{"compound": "B2NP", "space_group": "P-4m2", "system": "-1% biaxial strain in the (001) plane", "method": "GFN1-xTB (tight binding)", "harmonic mean of the directional hole effective masses [m_0]": 0.434, "strain energy [meV per atom]": 2.802, "average in-plane normal stress (+ tensile, − compressive) [GPa]": -5.208}
{"compound": "rock-salt hafnium(III) nitride", "system": "ε_[001] = +3%, uniaxial", "method": "SevenNet-l3i5 (machine-learned potential)", "strain energy [meV per atom]": 12.46, "σ (uniaxial, tension positive) [GPa]": 10.94}
{"compound": "zinc-blende indium monophosphide", "method": "PBEsol+D3(BJ)", "V/N [A^3/atom]": 25.2, "experiment": "volume 25.27 Å³/atom (diffraction)"}
{"compound": "cubic trilithium antimonide", "system": "+5.4% [001]/[110] shear strain", "method": "r2SCAN", "remark": "doubtful: differences from other cells or methods may come from unequal k-meshes, smearings or other settings", "electron effective mass [m_0]": 0.36}